{"compound": "lanthanum tantalate (LaTaO₄)", "space_group": "Pna2₁", "method": "r2SCAN meta-GGA", "net magnetization [μ_B/atom]": 0.0}
{"compound": "DyNi4Cd", "space_group": "F-43m", "method": "r2SCAN meta-GGA", "formation enthalpy [eV/atom]": -0.3}
{"compound": "SmRhBi", "space_group": "Pnma", "method": "r2SCAN meta-GGA", "ρph(300 K) along the best-conducting direction (r2SCAN) [uOhm cm]": 47.63}
{"compound": "L12 MnNi3", "space_group": "Pm-3m", "method": "r2SCAN meta-GGA", "maximum local magnetic moment [μB]": 3.54, "saturation magnetization [T]": 1.45, "absolute DOS spin polarization at EF [%]": 30, "experiment": "ordered moment 3.15 μB (for Mn, atomically ordered alloy, approximate value), saturation magnetisation 1.13 T (aged for maximum atomic ordering, approximate value)"}
{"compound": "Li3UF6", "space_group": "P4/nmm", "method": "r²SCAN+U", "volume per atom [Å³/atom]": 11}
{"compound": "CuPN₂", "space_group": "R3̄m", "system": "temperature: 300", "method": "Boltzmann equation in r²SCAN", "isotropic average of the lattice thermal conductivity at room temperature at the r2SCAN level [W m-1 K-1]": 121.6, "minimum principal component of κph(300 K) from the BTE at the r²SCAN level [W m-1 K-1]": 118.83, "lattice thermal conductivity anisotropy ratio κ_max/κ_min at room temperature (BTE, r2SCAN)": 1.07, "mean relative spectral width of the phonon modes at room temperature from Boltzmann transport theory at the r²SCAN level [%]": 0.46, "coherence fraction κC/(κP + κC) at room temperature from r2SCAN BTE calculations [%]": 0.36}
{"compound": "Zn₄Ga₅Al₃O₁₆", "space_group": "R3m", "method": "r2SCAN meta-GGA", "formation enthalpy [eV/atom]": -2.3}
{"compound": "W₆O₁₅N", "space_group": "Pm", "system": "wavelength: 555, thickness: 200", "method": "DFT (PBEsol)", "CIE a*": 30, "colour coordinate b*": 4, "C*": 30, "fraction of incident solar radiation absorbed by a flat surface [%]": 57, "daylight transmittance at a film thickness of 200 nm [%]": 22, "energy width of the hyperbolic regime [eV]": 0.44}
{"compound": "LiCo4AlO8", "space_group": "F-43m", "system": "temperature: 300", "method": "Boltzmann equation in r²SCAN+U", "average κ_lat (r2SCAN+U, 300 K) [W m-1 K-1]": 76.3, "lattice thermal conductivity along the least conductive direction at room temperature (BTE, r2SCAN+U) [W m-1 K-1]": 76.32, "lattice thermal conductivity anisotropy κ_max/κ_min at room temperature (r2SCAN+U, BTE)": 1.00, "average frequency-normalised phonon broadening at room temperature from r2SCAN+U Boltzmann transport calculations [%]": 0.25, "off-diagonal share of the phonon thermal conductivity at room temperature in an r2SCAN+U BTE calculation [%]": 0.55}
{"compound": "Sc2HfN3", "space_group": "P-3m1", "system": "spin-orbit: if heavy", "method": "the Boltzmann equation for a metal (r²SCAN, scaled by Ziman's formula, with PBEsol's spin-orbit correction)", "phonon-limited resistivity at 77 K from the Ziman formula (r2SCAN, including any spin-orbit correction) [uOhm cm]": 0.77}
{"compound": "Zr₅C₄Cl₂", "space_group": "P3̄m1", "method": "r2SCAN meta-GGA", "ωp,mid/ωp,max (principal values)": 1, "fraction of incident solar radiation absorbed by a flat surface [%]": 57, "daylight transmittance at a film thickness of 200 nm [%]": 1, "plasmonic figure of merit −ε′/ε″ at 555 nm": 0.00, "reflectivity at 555 nm [%]": 31, "555 nm reflectivity contrast between light polarizations [points]": 4}
{"compound": "MgZr4N6", "space_group": "C2", "method": "HSE06 hybrid DFT", "calculated energy gap [eV]": 1.8}
{"compound": "titanium dioxide (TiO₂)", "space_group": "Pbcn", "system": "(100)-oriented surface", "method": "r2SCAN meta-GGA", "VBM depth below vacuum [eV]": 8.1, "experiment": "TiO2 (anatase, I41/amd): ionisation energy 7.3 eV (valence band maximum relative to vacuum)"}
{"compound": "GdAu₃O₆", "space_group": "P3̄", "method": "HSE06 hybrid DFT", "remark": "the magnetic order is undecided", "net magnetization [μ_B/atom]": 0.7}
{"compound": "Cs₃NbTe₄", "space_group": "Pnma", "method": "HSE06 hybrid DFT", "calculated energy gap [eV]": 2.1}
{"compound": "Bi8Zr3Ti5O28", "space_group": "P1", "system": "(11-2) surface", "method": "r2SCAN meta-GGA", "surface energy σ [J m⁻²]": 0.8}
{"compound": "Pd8Zn7", "space_group": "Immm", "method": "r2SCAN meta-GGA", "formation enthalpy [eV/atom]": -0.6}
{"compound": "PdAu", "space_group": "I4₁/amd", "method": "r2SCAN meta-GGA", "density [g/cc]": 15.57, "formation energy with respect to competing phases [meV atom⁻¹]": -11, "E_coh [eV/atom]": 3.87, "electronic density of states at the Fermi level N(EF) [per eV per atom]": 0.34}
{"compound": "Ca₂FeNbO₆", "space_group": "R3", "method": "r²SCAN+U", "formation enthalpy [eV/atom]": -2.9}
{"compound": "Ta₂WCN₂", "space_group": "Amm2", "method": "r2SCAN meta-GGA", "density [g/cc]": 14.28, "formation energy with respect to competing phases [meV atom⁻¹]": 114, "E_coh [eV/atom]": 7.70, "electronic density of states at the Fermi level N(EF) [per eV per atom]": 0.12}
{"compound": "LiAgV2Te3", "space_group": "P63mc", "method": "r2SCAN meta-GGA", "K0 [GPa]": 57}
{"compound": "Ac2Si2O7", "space_group": "P21/c", "method": "r2SCAN meta-GGA", "net magnetization [μ_B/atom]": 0.0}
{"compound": "zinc metagermanate (ZnGeO₃)", "space_group": "P1", "method": "HSE06 hybrid DFT", "calculated energy gap [eV]": 3.6}
{"compound": "BaAlGe", "space_group": "P63/mmc", "method": "anisotropic Eliashberg theory in PBEsol", "anisotropic Eliashberg Tc [K]": 6.4, "experiment": "BaAlGe (P-6m2): superconducting temperature 6.3 K (by magnetic susceptibility, on a pressed powder)"}